formula & space group & case & lab value & functional & remark & result \\
\hline
Li2PdH2 & I4/mmm & - & - & phonons alone in r2SCAN, at 300 K & - & mean free path of electrons at 300 K in r2SCAN 38.5 nm \\
Cs3Cu3P2 & R-3m & - & - & DFT-r2SCAN & - & net magnetic moment 0.00 μB per atom \\
zinc blende CaSe & - & (331) surface & - & r2SCAN+rVV10 & may be polar & surface energy 0.76 J/m² \\
NdFeO3 & Pnma & - & - & Boltzmann equation in r2SCAN & without scattering by spins & ratio of the best direction's lattice thermal conductivity to the worst's at 300 K by the Boltzmann equation in r2SCAN 1.30; lattice thermal conductivity in its worst direction at 300 K by the Boltzmann equation in r2SCAN 4.43 W/(m K); mean lattice thermal conductivity in r2SCAN at 300 K 5.31 W/(m K) \\
NdRh3B2 & P6/mmm & - & - & r2SCAN with the coupling to phonons & - & Sommerfeld coefficient γ in r2SCAN, with any correction for spin-orbit coupling 9.40 mJ/(mol K²) \\
TaAl & Cmmm & - & - & DFT-r2SCAN & - & spin polarisation of the current, negative for the minority spin 0.00 %; lowest plasma frequency of any direction 4.42 eV; highest plasma frequency of any direction 6.16 eV; resistivity times mean free path 13.7 10⁻¹⁶ Ω m²; resistivity times mean free path, along the best axis 10.5 10⁻¹⁶ Ω m²; resistivity times mean free path, along the worst axis 17.8 10⁻¹⁶ Ω m² \\
InOBr & Pmmn & - & - & r2SCAN+rVV10 & - & bulk modulus 37 GPa \\
Ho2Al3Si2 & C2/m & (001) surface & - & DFT-r2SCAN & - & surface energy 1.30 J/m² \\
Mn3Al2Ge3O12 & Ia-3d & - & - & harmonic phonons (r2SCAN+U, with PBEsol+U's Born charges) & - & root-mean-square displacement of O along one axis at 298 K by r2SCAN+U 0.078 Å; mean frequency of O's phonons by r2SCAN+U 478 cm⁻¹ \\
Ni3PtAl4 & P4/mmm & (103) surface, spin-restricted & - & DFT-r2SCAN & - & surface energy 1.72 J/m² \\
Na4SnO4 & P-1 & (110) surface & - & r2SCAN+rVV10 & - & surface energy 0.68 J/m² \\
Mg2AsN3 & Cmc2_1 & (100) surface & - & r2SCAN+rVV10 & - & ionization potential 4.52 eV \\
Pb7SeBr12 & R-3 & - & - & r2SCAN+rVV10 & - & net magnetic moment 0.00 μB per atom \\
Zr3C2S & P63/mmc & - & - & DFT-r2SCAN & - & ratio of the second-greatest to the greatest of the three principal plasma energies 1; share of sunlight that a flat surface absorbs 49 %; transmittance of daylight through a film 10 nm thick 36 %; plasmonic quality −ε1/ε2 at 633 nm 0.01; reflectance at 633 nm 50 %; contrast of the reflectance between polarisations at 633 nm 4 points \\
coesite (SiO2) & - & - & SiO2 (P42/mnm): optical gap 8.75 eV (single crystal, 290 K, optical absorption threshold) & DFT-HSE06 & - & theoretical least direct gap 7.99 eV \\
HfZrB4 & Pmmm & - & - & derived from Eliashberg theory (on r2SCAN's linear response, with PBEsol's spin-orbit correction) & - & depairing current density without defects 0.00 MA/cm² \\